DFT results

delafossite YCuO2 (No. 166), +1.5% shear, axes [11-20] and [1-100]; r2SCAN (remark: doubtful: differences from other cells or methods may come from unequal k-meshes, smearings or other settings); lattice thermal conductivity at 300 K, averaged over x, y and z 21.56 W/m-K; lattice contribution to the thermal conductivity normal to the c axis at 300 K 19.64 W/m-K; lattice thermal conductivity in the c direction at 300 K 25.41 W/m-K; average lattice thermal conductivity of the isotopically pure crystal at 300 K 21.95 W/m-K
HfCuSi2 (No. 129), +2.4% (001) biaxial strain; PET-OMat-S (machine-learned potential); mean atomic volume 15.7 Å³ per atom
LaPtBi2 (No. 129); MS2 (remark: doubtful: it includes the strain energy of another functional's geometry); formation energy -0.73 eV/atom
SnPtGe (No. 216); AM05 (remark: without LO-TO splitting); top zone-centre optical mode 161 cm^-1
BaCaLa2Rh (P4/mmm); PET-OMAD-S (machine-learned potential); mean atomic volume 36.1 Å³ per atom
In3GaSbAs3 (No. 38), +3.6% (100) biaxial strain; r2SCAN (remark: without LO-TO splitting); top zone-centre optical mode 209 cm^-1
CaMgZn2Al (I-4m2), -0.75% biaxial strain in the (001) plane; r2SCAN+D3(BJ)-ATM; mean atomic volume 20.1 Å³ per atom
mercury(II) telluride (HgTe) (No. 136), +1.5% biaxial strain in (001), no Poisson relaxation; r2SCAN (remark: without LO-TO splitting); top zone-centre optical mode 129 cm^-1; vs expt.: HgTe (zinc blende, F-43m): highest zone-centre phonon = 116 cm⁻¹ (film, 1.5 K, resonant Raman scattering)